First-principles data

rock-salt hafnium(III) nitride, +1% biaxial strain in the (001) plane
functional: LDA
density: 14.14 g/cm³
mean distance to the nearest neighbour: 2.225 Å
shortest distance from N to its first shell of neighbours: 2.225 Å
longest distance from N to its first shell of neighbours: 2.254 Å
strain normal to the (001) plane: -0.324 %
experiment: unstrained HfN (fcc, Fm-3m): density 13.94 g/cm³

orthorhombic Ni2Co3Si10 [Immm, #71], -2% biaxial strain in the (001) plane
functional: PBEsol
density of states within about 0.4 eV of the Fermi level: 0.204 states/eV per atom
energy relative to the unstrained cell: 11.72 meV/atom
mean in-plane stress, positive in tension: -7.464 GPa

Hg4TeSeS2 [Cm]
functional: PBEsol
volume: 28 Å³/atom

hexagonal W2MoN3 [P-62c, #190]
functional: PBEsol
volume: 10 Å³/atom

rhombohedral cadmium hafnate [R32, #155]
functional: PBE
electron effective mass: 0.33 m_e

trigonal lutetium(III) fluoride [P-3m1, #164], -3.6% uniaxial strain along [0001]
functional: PBE+D3
energy relative to the unstrained cell: 19.78 meV/atom
uniaxial stress, positive in tension: -13.18 GPa

Sb2SeTe2, sheet, +0.5% biaxial strain in its plane
functional: PBE
electron affinity: 4.5 eV

orthorhombic TiTaSiGe [Pmm2, #25], on the lattice of ZrTiSiGe
functional: PBE
mean distance to the nearest neighbour: 2.652 Å
mean distance from the Ta site to its 12 nearest neighbours: 2.944 Å

tetragonal CoBa2Si2O7 [P-421m, #113], spins alternating (100) planes
functional: PBEsol
largest spin moment on one atom: 2.527 μB
energy relative to the ferromagnetic start: -11.84 meV per Co atom

cubic PbMgLi2 [Fm-3m, #225]
functional: PBEsol
formation energy: -0.3 eV/atom

cubic Mn2SrBaO6 [Fm-3m, #225]
functional: PET-OMat-S (machine-learned potential)
remark: not the ground state
lowest optical phonon at the zone centre (negative if imaginary): 32.20 cm⁻¹

monoclinic MoWCr2N4 [Cm, #8]
functional: PET-OMat-S (machine-learned potential)
volume: 9 Å³/atom

tetragonal NbRuBa2O6 [P4/mmm, #123]
functional: r2SCAN
density of states within about 0.2 eV of the Fermi level: 0.203 states/eV per atom
spin polarisation near the Fermi level: -72.55 %
largest spin moment on one atom: 0.927 μB

triclinic Cs2SiTe4 [P-1, #2]
functional: PBE+D3(BJ)
formation energy: -0.6 eV/atom

zinc-blende aluminium arsenide
functional: HSE06
computed band gap: 2.1 eV
experiment: band gap 2.15 eV (zincblende, 298 K)

trigonal TaSiC2 [P3m1, #156]
functional: PBEsol
formation energy: 0.0 eV/atom

InGa2N3 [P3m1]
functional: HSE03
computed band gap: 1.3 eV

Mn2IrCu [Pmmm], +2.4% uniaxial strain along [100]
functional: PBE
volume: 13 Å³/atom

PbGe5C2 [P3m1], at 8 GPa
functional: GFN1-xTB (tight binding)
density of states within about 0.2 eV of the Fermi level: 0.169 states/eV per atom

MnP-type FeP [Pnma], -1% biaxial strain in the (001) plane
functional: PBEsol
remark: not the ground state
magnetic moment: 0.2 μB/atom

rhombohedral Mn3Cs2GeF12 [R-3m, #166]
functional: PBE+U
lattice constant a: 7.627 Å
lattice constant c: 19.13 Å

trigonal Re2Ta2SeTe7 [P3m1, #156]
functional: LDA
density of states within about 0.4 eV of the Fermi level: 0.703 states/eV per atom

TaW4C5 [P-6m2], +3% biaxial strain in the (0001) plane
functional: PBEsol
density of states within about 0.2 eV of the Fermi level: 0.277 states/eV per atom
energy relative to the unstrained cell: 46.89 meV/atom
mean in-plane stress, positive in tension: 22.65 GPa

orthorhombic AlGaAsP [I212121, #24]
functional: PBEsol
formation energy: -0.4 eV/atom

rhombohedral AlGaN2 [R3m, #160], -1.5% uniaxial strain along [11-20]
functional: SevenNet-0+D3(BJ) (machine-learned potential)
volume: 11 Å³/atom

CuPt-ordered GaAlAs2 [R3m]
functional: PET-OMAD-S (machine-learned potential)
lowest optical phonon at the zone centre (negative if imaginary): 60.57 cm⁻¹

wurtzite zinc telluride
functional: BLYP
computed smallest direct gap: 0.720 eV
experiment: ZnTe (P63mc): band gap 2.3 eV (nanostructure, micro-photoluminescence of single nanowires at room temperature)

BaCaHf2O6 [P4/mmm]
functional: r2SCAN
computed smallest direct gap: 4.225 eV

rhombohedral SnCdMg3SiO8 [R3m, #160]
functional: PBEsol
bulk modulus: 153 GPa

K3RbNa4Te4 [P-43m]
functional: r2SCAN
computed band gap: 2.6 eV

β-antimony sesquioxide, +0.5% biaxial strain in the (010) plane
functional: MACE-MPA-0 (machine-learned potential)
energy relative to the unstrained cell: 0.157 meV/atom
mean in-plane stress, positive in tension: 0.268 GPa

trigonal GeSi5 [P3m1, #156]
functional: PBEsol
elastic constant C33: 186.7 GPa
elastic constant C44: 54.58 GPa
Poisson's ratio (Hill average): 0.225
Vickers hardness (empirical estimate): 9.122 GPa
longitudinal speed of sound in a polycrystal: 7.685 km/s
transverse speed of sound in a polycrystal: 4.577 km/s